DFT results

r²SCAN+U fit to orders predicts that NiCrO(PO4) (space group C2/c) (transition: Curie) has a Weiss temperature θ from a fit to spin-configuration energies of -48 K, a magnon bandwidth W from a fit to the energies of magnetic configurations of 18 meV and a spin-wave stiffness constant from a fit to the energies of magnetic configurations of 69 meV Å².
r2SCAN predicts that NaZnBi (space group P6₃mc) has a density ρ of 6.74 g/cm3, a decomposition energy (negative if stable) of -18 meV atom⁻¹, a cohesion energy of 1.90 eV per atom and a N(EF) of 0.01 per eV per atom.
r2SCAN gives Re₂Fe₃Si (space group P6₃/mmc) a magnetization M of 0.0 μB/atom.
r2SCAN predicts that NiB (space group Pnma) has a density ρ of 7.29 g/cm3, a decomposition energy (negative if stable) of 10 meV atom⁻¹, a cohesion energy of 5.66 eV per atom and a N(EF) of 0.36 per eV per atom. Measurements on NiB (Cmcm) find a density of 7.195 g/cm³ (X-ray).
r2SCAN predicts that Hg₂SnSe₄ (space group I4̄) has a volume per atom of 29 Å³ per atom. Experimentally, it has a volume of 27.55 Å³/atom (diffraction).
PBEsol+DMFT at 600 K with a fixed double counting, paramagnetic gives Fe₄RuRh₃ (space group Im3̄m) (double counting: fixed, kelvin: 600) a paramagnetic DMFT band gap of 0.0 eV, a maximum persistent local magnetic moment along one axis in the paramagnetic state (DMFT) of 2.7 μ_B and a max. local √⟨m_z²⟩ (DMFT) of 2.92 μ_B.
r2SCAN gives EuPtTlSn (space group Cmc2₁) a density ρ of 11.44 g/cm3, a decomposition energy (negative if stable) of 72 meV atom⁻¹, a cohesion energy of 3.99 eV per atom and a N(EF) of 0.53 per eV per atom.
r2SCAN predicts that Zr₃Pt₄Sb₄ (space group I4̄2m) has a volume per atom of 23 Å³ per atom.
r2SCAN predicts that ZrVF₆ (space group Fm3̄m) has a density ρ of 3.15 g/cm3, a decomposition energy (negative if stable) of -1 meV atom⁻¹ and a cohesion energy of 5.62 eV per atom.
r2SCAN gives Mn₂FeMoO₆ (space group R3) a density ρ of 5.51 g/cm3 and a cohesion energy of 5.30 eV per atom.
PBE+U predicts that SrCoF₄ (space group C2/c) has a density ρ of 4.18 g/cm3.
r2SCAN predicts that cubic MoC (space group Fm-3m) has an E_f of 0.2 eV per atom. Measurements on MoC (phase not stated) find a formation enthalpy of -8.368 kJ/mol, or -0.04336 eV/atom (298 K).